Calculated properties

[r2SCAN] IrSn in P21/c, monoclinic: volume = 17.8 Å^3/atom; vs measured: IrSn (P63/mmc): volume = 19.05 Å³/atom (diffraction)